[HSE06] AgCd2GaTe4 (I-42m, tetragonal): computed band gap = 1.3 eV
[HSE06] VHf2NbC4 (Pmmm, orthorhombic) (remark: doubtful: it includes the strain energy of another functional's geometry): formation energy = -0.7 eV/atom
[r2SCAN] VPt (P4/mmm), -2% biaxial strain in the (001) plane: lowest optical phonon at the zone centre (negative if imaginary) = 177.1 cm⁻¹
[TASK] K2Mg2Si2O7 (P-31m, trigonal): computed smallest direct gap = 7.962 eV
[vdW-DF-cx] PdGeTe4 (P2/m, monoclinic): lowest optical phonon at the zone centre (negative if imaginary) = 66.62 cm⁻¹
[MS1] ordered In0.5Ga0.5S (I4/mcm, tetragonal): volume = 23 Å³/atom
[GW (G0W0 from r2SCAN)] MgZn2O3 (P-4m2): computed smallest direct gap = 3.066 eV; vs measured: MgZn2O3 (alloy, P63mc): band gap 3.99 eV (film, optical transmission)
[PBEsol] Cs2PbZn2Se4 (C2/m, monoclinic): density = 5.713 g/cm³, mean distance to the nearest neighbour = 2.755 Å, lattice constant a = 16.22 Å, lattice constant b = 4.209 Å, lattice constant c = 8.322 Å, β of the conventional cell = 109.8 °
[SevenNet-l3i5 (machine-learned potential)] SrCaRhGa (R3m): volume = 32 Å³/atom
[r2SCAN+SOC] ordered PbSe0.5S0.5 (C2/m, monoclinic) (remark: doubtful: it includes the strain energy of another functional's geometry): formation energy = -0.6 eV/atom
[PET-MAD-S 1.6 (machine-learned potential)] dipotassium ditelluride (KTe) (Pbam, orthorhombic), biaxially strained by -0.8% in the (001) plane: energy relative to the unstrained cell = 0.507 meV/atom, mean in-plane stress, positive in tension = -0.289 GPa
[PBEsol] TiIrPtCo (Pmmm, orthorhombic): transverse speed of sound in a polycrystal = 3.308 km/s, elastic Debye temperature = 461.3 K